{"formula": "vysotskite (palladium sulfide)", "xc": "r²SCAN+D4", "volume [Å³ per atom]": 17.5, "measured": "volume 17.07 Å³/atom (diffraction)"}
{"formula": "inverse Heusler Fe2CoSi", "sg": "F-43m, cubic", "xc": "DFT-PBE", "volume [Å³ per atom]": 11.0}